Relaxed structures from a DFT study of N on O's site in LaAlO3 (R-3c)

They can include metastable forms and reference structures, such as a clean host or a free molecule. Learned potentials proposed many of the starting structures, and made any amorphous part.

A periodic cell (Al16La16NO47, charge +3, net moment 2 μB), relaxed in HSE06 with forces of up to 0.10 eV/Å left:
80
Lattice="-5.3688 3.0997 8.7405 -5.3688 -3.0997 -8.7405 0 -6.1993 8.7405" pbc="T T T"
La -5.62 -3.02 -5.334
O -4.029 -2.306 -3.373
O -5.21 -4.658 -3.263
O -6.765 -2.415 -3.289
Al -5.348 -3.102 -2.19
La -7.981 -1.572 -1.19
La -5.397 -6.16 -1.115
O -6.666 -3.949 -1.127
O -5.485 -1.516 -1.143
La -2.705 -1.518 -1.058
O -3.983 -3.735 -1.049
Al -8.032 -4.652 0.003
Al -5.369 0.006 0.015
O -9.478 -0.944 0.943
O -6.706 -5.616 0.982
O -4.055 -0.899 1.046
O -5.195 -7.8 1.14
O -4.007 -5.355 1.108
La -5.253 -3.153 1.06
O -2.547 -3.115 1.123
O -1.376 -0.672 1.08
O -7.78 -3.215 1.163
O -6.76 -0.737 1.195
N -9.027 -0.32 1.938
Al -5.354 -6.214 2.173
Al -7.794 -1.862 2.238
Al -2.671 -1.541 2.176
O -5.528 -4.59 3.2
O -9.251 -2.39 3.247
O -6.716 -7.009 3.274
La -8.036 -4.746 3.309
La -2.694 -4.593 3.303
O -3.966 -2.393 3.273
O -1.272 -2.189 3.295
La -5.27 0.033 3.292
O -2.791 0.043 3.255
O -3.989 -6.871 3.355
O -6.619 -2.067 3.49
Al -10.72 -3.083 4.365
Al -5.337 -3.092 4.398
Al -2.675 -7.587 4.473
O -6.796 0.55 5.257
O -9.413 -3.992 5.405
O -4.043 -4.038 5.378
O -7.921 -6.218 5.504
La -5.378 -6.154 5.482
O -6.712 -3.825 5.496
O -1.374 -3.761 5.474
La -2.686 -1.576 5.489
O -4.071 0.868 5.492
O -2.48 -6.197 5.558
La -8.047 -1.6 5.551
O -5.142 -1.601 5.586
Al -8.053 -4.655 6.557
Al -2.694 -4.611 6.555
Al -5.366 0.015 6.562
O -9.388 -5.502 7.631
O -4.008 -5.479 7.63
O -8.18 -3.059 7.612
La -5.339 -3.098 7.624
O -2.884 -3.02 7.575
O -6.682 -0.812 7.624
O -5.592 1.643 7.556
O -6.703 -5.319 7.724
O -1.354 -5.182 7.711
O -3.99 -0.547 7.787
Al -0.128 -6.095 8.647
Al -8.037 -1.511 8.72
La -7.989 -4.44 9.721
La -2.708 -4.614 9.802
O -6.686 -2.382 9.761
La -5.431 -0.123 9.836
O -5.233 -4.668 9.873
O -4.023 -2.254 9.886
Al -5.362 -3.111 10.933
O -6.764 -4.047 11.934
O -5.531 -1.537 11.992
O -4.037 -3.762 12.101
Al -2.722 -4.626 13.133
La -5.331 -3.054 14.22

A periodic cell (Al16La16NO47, charge +3), relaxed in DD-RSH-CAM with forces of up to 0.10 eV/Å left:
80
Lattice="-5.3688 3.0997 8.7405 -5.3688 -3.0997 -8.7405 0 -6.1993 8.7405" pbc="T T T"
La -5.501 -3.044 -5.438
O -4.07 -2.214 -3.385
O -5.191 -4.629 -3.32
O -6.768 -2.427 -3.275
Al -5.361 -3.094 -2.206
La -5.387 -6.166 -1.126
O -6.622 -4.007 -1.125
O -3.949 -3.711 -1.115
La -8.055 -1.56 -1.15
La -2.631 -1.545 -1.083
O -5.549 -1.512 -1.047
Al -8.027 -4.661 0
Al -2.671 -4.582 -0.021
O -1.498 -0.605 1.025
O -5.243 -7.751 1.113
O -6.754 -5.577 1.067
O -4.059 -5.301 1.067
O -7.799 -3.156 1.076
La -5.271 -3.166 1.054
O -2.588 -3.049 1.062
O -9.575 -0.93 1.105
O -4.254 -0.878 1.146
O -7.325 -0.497 1.312
N -8.616 -0.334 1.975
Al -5.355 -6.2 2.176
Al -2.688 -1.537 2.18
Al -7.97 -2.008 2.339
O -5.507 -4.628 3.245
O -1.21 -2.21 3.204
O -6.659 -7.062 3.298
O -3.941 -6.843 3.296
La -8.039 -4.83 3.323
La -2.678 -4.58 3.308
O -9.27 -2.62 3.316
O -3.919 -2.437 3.303
O -2.763 -0.006 3.288
La -5.275 0.052 3.309
O -6.584 -2.097 3.356
Al -10.727 -3.117 4.38
Al -5.349 -3.096 4.384
Al -2.689 1.531 4.389
Al -2.667 -7.564 4.453
O -6.836 0.593 5.346
La -5.384 -6.163 5.441
O -6.782 -3.78 5.444
O -7.935 -6.212 5.468
O -2.469 -6.139 5.478
O -9.487 -4.016 5.523
O -4.103 -4.018 5.462
O -1.429 -3.683 5.45
O -5.191 -1.57 5.521
La -2.677 -1.558 5.482
O -4.09 0.879 5.471
La -8.05 -1.608 5.573
Al -2.66 -4.609 6.545
Al -8.039 -4.656 6.561
Al -5.356 0.001 6.558
O -3.866 -5.555 7.634
O -6.598 -5.299 7.642
O -1.228 -5.223 7.613
La -5.327 -3.057 7.618
O -2.843 -3.081 7.643
O -8.148 -3.042 7.616
O -6.645 -0.84 7.639
O -5.514 1.587 7.626
O -9.283 -5.544 7.688
O -3.953 -0.625 7.696
Al -5.24 -6.102 8.632
Al -0.045 -6.117 8.701
La -8.048 -4.386 9.726
O -5.25 -4.637 9.788
La -2.668 -4.606 9.806
O -6.733 -2.326 9.831
La -5.423 -0.098 9.846
O -4.068 -2.202 9.879
Al -5.374 -3.117 10.927
O -6.715 -4.109 11.943
O -3.984 -3.815 12.026
O -5.542 -1.626 12.079
La -5.326 -3.063 14.233

A periodic cell (Al16La16NO47, charge +2, net moment 1 μB), relaxed in DD-RSH-CAM with forces of up to 0.22 eV/Å left:
80
Lattice="-5.3688 3.0997 8.7405 -5.3688 -3.0997 -8.7405 0 -6.1993 8.7405" pbc="T T T"
La -5.464 -3.127 -5.487
Al -8.014 -1.55 -4.364
O -5.205 -4.614 -3.399
O -6.749 -2.391 -3.251
O -4.063 -2.185 -3.307
Al -5.361 -3.115 -2.211
O -6.644 -4.075 -1.182
O -3.965 -3.796 -1.156
La -8.084 -1.567 -1.181
La -2.636 -1.578 -1.151
La -5.395 -6.213 -1.129
O -5.55 -1.581 -0.96
Al -8.038 -4.641 -0.013
Al -2.692 -4.609 -0.036
O -7.817 -2.968 0.919
O -5.26 -7.711 1.031
O -2.603 -3.028 0.989
O -6.762 -5.471 1.123
O -4.072 -5.286 1.095
La -5.322 -3.15 1.083
O -1.488 -0.607 1.072
O -9.547 -0.943 1.165
O -4.252 -0.82 1.175
O -7.265 -0.219 2.075
Al -5.366 -6.203 2.182
Al -8.202 -1.804 2.214
Al -2.713 -1.553 2.162
O -6.638 -7.124 3.247
O -3.945 -6.9 3.234
O -9.381 -2.637 3.212
O -3.982 -2.469 3.228
O -1.294 -2.284 3.208
N -8.072 -0.063 3.188
La -8.034 -4.729 3.311
O -5.473 -4.72 3.347
La -2.672 -4.625 3.286
O -6.728 -2.366 3.279
O -2.75 -0.056 3.341
La -5.212 0.054 3.375
Al -5.368 -3.114 4.364
O -7.891 -6.172 5.418
La -5.339 -6.207 5.403
O -2.518 -6.135 5.376
O -5.236 -1.516 5.398
O -6.775 0.686 5.448
O -9.441 -3.97 5.499
O -4.052 -3.936 5.472
O -1.39 -3.697 5.498
La -8.043 -1.632 5.507
La -2.677 -1.574 5.471
O -4.061 0.916 5.493
O -6.711 -3.786 5.569
Al -2.656 -4.643 6.537
Al -5.369 -0.012 6.544
Al -8.042 -4.684 6.573
O -3.914 -5.603 7.541
O -9.324 -5.59 7.635
O -1.251 -5.35 7.589
La -5.33 -3.066 7.628
O -6.662 -0.92 7.589
O -3.972 -0.728 7.613
O -2.82 -3.158 7.724
O -8.178 -3.116 7.665
O -5.511 1.496 7.679
O -6.695 -5.434 7.77
Al -5.213 -6.118 8.626
Al -5.371 3.082 8.737
O -5.195 -4.58 9.711
La -2.647 -4.607 9.814
La -8.114 -4.422 9.753
O -6.762 -2.348 9.827
La -5.437 -0.036 9.81
O -4.059 -2.117 9.905
Al -5.361 -3.101 10.923
O -6.623 -4.016 11.963
O -3.94 -3.842 11.987
O -5.537 -1.641 12.11
Al -8.006 -4.57 13.094
Al -5.372 -0.036 13.095
La -5.359 -3.078 14.2

A periodic cell (Al16La16NO47, charge +1, net moment 2 μB), relaxed in DD-RSH-CAM:
80
Lattice="-5.3688 3.0997 8.7405 -5.3688 -3.0997 -8.7405 0 -6.1993 8.7405" pbc="T T T"
Al -5.368 -3.1 -8.734
La -5.499 -3.104 -5.466
O -5.195 -4.648 -3.295
O -6.8 -2.472 -3.275
O -4.111 -2.189 -3.319
Al -5.368 -3.108 -2.195
La -5.392 -6.201 -1.094
O -6.624 -4.034 -1.105
O -3.936 -3.727 -1.104
La -8.052 -1.556 -1.105
O -5.54 -1.554 -1.086
La -2.68 -1.542 -1.083
Al -2.683 -4.638 0.003
O -5.196 -7.744 1.089
O -6.791 -5.57 1.093
O -4.102 -5.272 1.091
O -7.871 -3.105 1.065
La -5.358 -3.116 1.085
O -2.519 -3.09 1.078
O -9.49 -0.917 1.131
O -4.121 -0.918 1.102
O -6.821 -0.597 1.132
O -1.434 -0.622 1.095
Al -8.059 -1.642 2.146
Al -5.362 -6.2 2.183
Al -2.692 -1.561 2.175
O -6.626 -7.122 3.28
O -3.924 -6.824 3.266
La -8.047 -4.67 3.277
O -5.539 -4.653 3.281
La -2.677 -4.628 3.279
O -9.305 -2.503 3.27
O -3.947 -2.471 3.268
O -6.634 -2.169 3.281
O -1.264 -2.194 3.268
N -8.177 -0.005 3.283
La -5.297 0.005 3.279
O -2.817 -0.009 3.286
Al -8.055 -7.742 4.379
Al -2.671 -7.664 4.406
Al -10.732 -3.107 4.369
Al -5.368 -3.098 4.37
O -6.815 0.607 5.442
O -7.883 -6.199 5.46
La -5.372 -6.192 5.465
O -2.508 -6.184 5.472
O -9.471 -4.022 5.472
O -4.105 -4.018 5.462
O -6.787 -3.735 5.474
O -1.42 -3.724 5.471
La -8.056 -1.618 5.544
La -2.69 -1.571 5.481
O -5.195 -1.548 5.456
O -4.113 0.926 5.462
Al -8.05 -4.666 6.552
Al -2.681 -4.65 6.558
Al -5.371 -0.008 6.55
O -3.943 -5.576 7.646
O -1.254 -5.283 7.648
La -5.347 -3.099 7.649
O -6.632 -0.935 7.637
O -3.941 -0.636 7.643
O -9.305 -5.586 7.651
O -6.628 -5.28 7.652
O -8.224 -3.108 7.654
O -2.848 -3.109 7.656
O -5.542 1.537 7.655
Al -5.37 -6.192 8.746
Al -2.681 -1.553 8.738
La -8.056 -4.588 9.755
O -5.196 -4.639 9.826
La -2.69 -4.637 9.816
O -6.792 -2.458 9.831
O -4.104 -2.172 9.842
La -5.377 -0.019 9.829
Al -5.367 -3.103 10.929
O -6.619 -4.033 12.019
O -3.936 -3.742 12.017
O -5.541 -1.565 12.032
La -5.358 -3.091 14.21

A periodic cell (Al16La16NO47, net moment 1 μB), relaxed in DD-RSH-CAM:
80
Lattice="-5.3688 3.0997 8.7405 -5.3688 -3.0997 -8.7405 0 -6.1993 8.7405" pbc="T T T"
La -5.4 -3.09 -5.489
Al -8.052 -1.551 -4.367
O -5.179 -4.641 -3.299
O -6.79 -2.475 -3.282
O -4.107 -2.168 -3.279
Al -5.365 -3.107 -2.192
La -5.365 -6.196 -1.101
O -6.626 -4.047 -1.115
O -3.935 -3.728 -1.102
O -5.553 -1.563 -1.075
La -8.055 -1.548 -1.094
La -2.679 -1.55 -1.091
Al -2.685 -4.649 -0.003
O -5.174 -7.757 1.103
O -6.792 -5.586 1.085
O -4.112 -5.266 1.093
O -7.858 -3.106 1.066
La -5.366 -3.107 1.094
O -2.51 -3.089 1.076
O -9.497 -0.976 1.053
O -4.122 -0.92 1.105
O -6.804 -0.602 1.128
O -1.433 -0.609 1.104
Al -5.366 -6.194 2.189
Al -8.064 -1.596 2.165
Al -2.687 -1.553 2.183
O -6.632 -7.14 3.264
O -3.948 -6.767 3.304
La -8.048 -4.654 3.28
O -5.56 -4.661 3.285
La -2.681 -4.641 3.279
O -9.313 -2.51 3.255
O -3.937 -2.487 3.271
O -6.608 -2.22 3.259
O -1.254 -2.179 3.27
N -8.209 -0.004 3.28
La -5.358 -0.014 3.29
O -2.857 -0.014 3.293
Al -2.677 -7.714 4.39
Al -10.732 -3.101 4.369
Al -5.368 -3.108 4.366
O -5.197 -1.534 5.442
O -7.867 -6.191 5.452
La -5.369 -6.201 5.459
O -2.494 -6.179 5.464
O -9.476 -4.025 5.462
O -4.112 -4.022 5.462
O -6.787 -3.716 5.482
O -1.423 -3.704 5.478
La -2.686 -1.553 5.467
La -8.029 -1.547 5.462
O -6.781 0.659 5.505
O -4.098 0.934 5.48
Al -8.051 -4.651 6.554
Al -2.683 -4.646 6.559
Al -5.366 0.006 6.562
O -9.313 -5.585 7.636
O -3.944 -5.59 7.639
La -5.366 -3.102 7.648
O -6.624 -0.945 7.64
O -3.941 -0.631 7.646
O -6.629 -5.281 7.654
O -1.253 -5.268 7.656
O -8.231 -3.112 7.66
O -2.874 -3.111 7.659
O -5.556 1.543 7.659
Al -5.369 -6.196 8.745
Al -2.682 -1.558 8.736
Al -5.368 3.089 8.737
La -8.067 -4.637 9.822
O -5.184 -4.637 9.818
La -2.692 -4.648 9.826
O -6.798 -2.471 9.836
O -4.107 -2.165 9.849
La -5.377 -0.015 9.828
Al -5.37 -3.105 10.929
O -6.626 -4.049 12.008
O -3.943 -3.736 12.021
O -5.555 -1.569 12.038
La -5.364 -3.108 14.207

A periodic cell (Al16La16NO47, charge -1), relaxed in DD-RSH-CAM:
80
Lattice="-5.3688 3.0997 8.7405 -5.3688 -3.0997 -8.7405 0 -6.1993 8.7405" pbc="T T T"
La -5.299 -3.098 -5.463
O -5.169 -4.634 -3.3
O -6.801 -2.481 -3.274
O -4.117 -2.125 -3.221
Al -5.366 -3.099 -2.183
La -5.341 -6.199 -1.093
O -6.62 -4.055 -1.109
O -3.936 -3.727 -1.093
O -5.554 -1.568 -1.084
La -2.681 -1.554 -1.095
La -8.051 -1.546 -1.091
Al -5.365 -0.011 -0.007
O -9.487 -0.968 1.043
O -5.167 -7.754 1.097
O -6.802 -5.596 1.088
O -4.12 -5.26 1.097
O -7.868 -3.111 1.071
La -5.375 -3.097 1.094
O -2.5 -3.096 1.085
O -4.111 -0.934 1.091
O -6.778 -0.656 1.052
O -1.43 -0.613 1.097
Al -5.368 -6.201 2.188
Al -8.056 -1.547 2.187
Al -2.684 -1.545 2.191
O -9.322 -2.541 3.243
O -6.6 -2.234 3.246
O -6.625 -7.141 3.269
O -3.95 -6.773 3.302
O -5.555 -4.666 3.286
La -2.676 -4.656 3.275
La -8.045 -4.646 3.279
O -3.93 -2.502 3.275
O -1.254 -2.174 3.277
N -8.216 -0.009 3.286
La -5.443 -0.001 3.276
O -2.89 -0.01 3.286
Al -5.367 -3.111 4.365
Al -8.055 1.542 4.368
Al -2.684 1.541 4.364
La -8.046 -1.51 5.402
O -5.201 -1.533 5.439
La -2.689 -1.54 5.445
O -7.869 -6.192 5.453
La -5.371 -6.203 5.458
O -2.499 -6.177 5.466
O -9.491 -4.032 5.465
O -4.121 -4.023 5.47
O -6.798 -3.712 5.467
O -1.431 -3.697 5.475
O -6.78 0.667 5.512
O -4.109 0.942 5.473
Al -8.054 -4.642 6.559
Al -2.684 -4.643 6.562
Al -5.365 0.007 6.562
O -9.308 -5.588 7.638
O -3.938 -5.589 7.65
O -6.614 -5.276 7.638
La -5.387 -3.099 7.647
O -6.616 -0.939 7.648
O -3.935 -0.626 7.637
O -1.248 -5.26 7.656
O -8.234 -3.111 7.658
O -2.884 -3.11 7.657
O -5.553 1.547 7.657
Al -8.053 -1.561 8.736
Al -2.685 -1.561 8.734
Al -5.366 3.094 8.738
O -5.2 -4.654 9.838
O -6.801 -2.48 9.839
O -4.12 -2.169 9.835
La -5.371 -0.003 9.835
La -8.047 -4.698 9.894
La -2.687 -4.668 9.85
Al -5.367 -3.093 10.93
O -6.602 -3.981 12.041
O -3.929 -3.714 12.013
O -5.555 -1.552 12.026
Al -5.368 -0.003 13.107
La -5.376 -3.111 14.2

A periodic cell (Al16La16NO47, charge +3, net moment 2 μB), relaxed in DD-RSH-CAM with forces of up to 0.20 eV/Å left:
80
Lattice="-5.3688 3.0997 8.7405 -5.3688 -3.0997 -8.7405 0 -6.1993 8.7405" pbc="T T T"
La -5.615 -3.017 -5.332
O -4.025 -2.303 -3.368
O -5.216 -4.656 -3.261
O -6.762 -2.41 -3.289
Al -5.346 -3.102 -2.188
La -7.975 -1.576 -1.194
La -5.399 -6.163 -1.113
O -6.667 -3.94 -1.124
O -5.474 -1.516 -1.142
La -2.701 -1.514 -1.054
O -3.985 -3.739 -1.047
Al -8.03 -4.655 0.003
Al -5.37 0.004 0.019
O -9.481 -0.945 0.914
O -6.703 -5.606 0.987
O -4.047 -0.892 1.043
O -5.211 -7.797 1.131
O -4.001 -5.361 1.109
La -5.251 -3.155 1.06
O -2.552 -3.114 1.123
O -1.373 -0.676 1.077
O -7.79 -3.226 1.163
O -6.75 -0.76 1.205
N -9.034 -0.343 1.901
Al -5.355 -6.218 2.171
Al -7.785 -1.883 2.235
Al -2.669 -1.54 2.174
O -5.51 -4.598 3.207
O -9.24 -2.387 3.244
O -6.72 -7.007 3.276
La -8.035 -4.751 3.314
La -2.688 -4.586 3.3
O -3.965 -2.385 3.275
O -1.271 -2.189 3.296
La -5.267 0.031 3.294
O -2.78 0.046 3.255
O -3.992 -6.881 3.354
O -6.62 -2.089 3.486
Al -10.716 -3.08 4.366
Al -5.335 -3.092 4.399
Al -2.677 -7.576 4.481
O -6.797 0.565 5.254
O -9.405 -3.983 5.403
O -4.037 -4.023 5.383
O -7.933 -6.22 5.507
La -5.382 -6.151 5.486
O -6.703 -3.837 5.504
O -1.367 -3.765 5.473
La -2.687 -1.578 5.489
O -4.068 0.86 5.491
O -2.5 -6.189 5.557
La -8.046 -1.6 5.553
O -5.152 -1.6 5.589
Al -8.055 -4.656 6.558
Al -2.693 -4.609 6.557
Al -5.366 0.017 6.564
O -5.588 1.649 7.547
O -9.402 -5.485 7.626
O -4.021 -5.461 7.632
O -8.169 -3.057 7.613
La -5.338 -3.099 7.63
O -2.873 -3.02 7.576
O -6.687 -0.802 7.626
O -6.715 -5.33 7.733
O -1.365 -5.192 7.709
O -3.995 -0.561 7.783
Al -0.135 -6.09 8.641
Al -8.036 -1.508 8.721
La -7.989 -4.427 9.719
La -2.708 -4.615 9.802
O -6.682 -2.377 9.76
La -5.434 -0.127 9.837
O -5.247 -4.672 9.879
O -4.02 -2.269 9.883
Al -5.361 -3.111 10.934
O -6.77 -4.027 11.943
O -5.517 -1.533 11.987
O -4.041 -3.767 12.103
Al -2.726 -4.624 13.134
La -5.334 -3.048 14.222
